Computed values

Rb₂MgSiS₄ (C2, #5), wavelength: 1064 by at 1064 nm, r²SCAN carried to HSE06's gap by Miller's rule => largest effective NLO coefficient among phase-matching directions at 1064 nm 1.92 pm/V, phase-matched figure of merit d_eff²/n³ at 1064 nm 0.65 pm²/V², powder SHG coefficient at 1064 nm 1.81 pm/V, maximum SHG coefficient d for parallel pump and harmonic polarizations at 1064 nm 2.98 pm/V
LiNiCl₃ (R3c, #161) by a study of an altermagnet's splitting in HSE06 (with r²SCAN's k-mesh correction) (remark: from a coarse k-mesh) => average altermagnetic splitting ⟨ΔE⟩ from HSE06 0.018 eV
Ni₅O₆ (P4/mmm, #123) by r²SCAN => magnetic moment per atom 0.00 μB/atom
PbF₄ (P4/nbm, #125) by HSE => computed minimum direct band gap 3.48 eV
Bi₂O₃ (P-3m1, #164) by r²SCAN+rVV10 => bulk modulus B0 132 GPa; vs measured: Bi2O3 (alpha, monoclinic, P21/c): bulk modulus = 85.4 GPa (powder, 300 K, high-pressure synchrotron XRD)
La₄As₃ (I-43d, #220), element: H by r²SCAN => mean binding energy of hydrogen in the interstices 0.67 eV per atom, ΔV/V0 on H insertion 3.0 %, incorporated H content x (atoms/f.u.) 1, energy of the H-filled structure relative to competing phases 90 meV per atom
Cr₂O₅ (C2/c, #15) by r²SCAN => volume per atom 12.4 Å³/atom
TbPt₃Ge₄ (C2/m, #12) by r²SCAN => volume per atom 17.9 Å³/atom